| compound | space group | case | theory | remark | heat of formation [eV/atom] | experimental value |
|---|---|---|---|---|---|---|
| GeZr3O8 | P-4m2 | - | DFT-PBEsol | - | -2.96 | - |
| In₂Te₃ | I4₁md, tetragonal | - | PET-MAD-S 1.6+D3(BJ) (machine-learned potential) | - | -0.40 | In2Te3 (F-43m): formation enthalpy -47.4 kcal/mol (298 K, combustion calorimetry) |
| TiSiC₂ | R3m, rhombohedral | ordered, space group R3m, 38% unlike pairs | PET-OMAD-S (machine-learned potential) | - | -0.09 | - |
| FeRhPtNi | Pmmm, orthorhombic | - | RPA@PBEsol | doubtful: it includes the strain energy of another functional's geometry | -0.19 | - |
| Pb₂Hg₃Se₂Te₃ | C2/m, monoclinic | - | DFT-PBEsol | - | -0.19 | - |
| K₂Li₂RhO₄ | C2/m, monoclinic | - | DFT-r2SCAN | doubtful: it includes the strain energy of another functional's geometry | -1.58 | - |
| Mg₂As₂O₇ | P1̄, triclinic | - | DFT-PBEsol | - | -1.94 | - |
| Mg2PAs3 | Cmc21 | - | PET-MAD-S 1.6 (machine-learned potential) | - | -0.33 | - |
| Sr₂Ti₂SnO₈ | C2/m, monoclinic | - | r2SCAN+rVV10 | - | -3.07 | - |
| KCaTa₂O₆ | Cmmm, orthorhombic | - | DFT (LDA) | doubtful: it includes the strain energy of another functional's geometry | -3.26 | - |
| C₂H₆ISb | Pbca, orthorhombic | - | PET-OMAD-S+D3(BJ) (machine-learned potential) | - | -0.18 | - |
| K₂HgSe₂ | C2/m, monoclinic | - | DFT-HSE06 | - | -0.97 | - |
| FeGaSn | Pmmm, orthorhombic | - | DFT-PBEsol | not the ground state; doubtful | 0.00 | - |
| TaNbV₂Cr₂ | Imm2, orthorhombic | - | DFT-r2SCAN | - | -0.05 | - |
| La₂Sb | I4/mmm, tetragonal | - | MACE-MPA-0 (machine-learned potential) | - | -0.92 | formation enthalpy -1.015 eV/atom (300 K, direct-reaction isoperibol calorimetry) |
| AgRbLi₂Te₂ | P4mm, tetragonal | - | DFT-r2SCAN | - | -0.85 | - |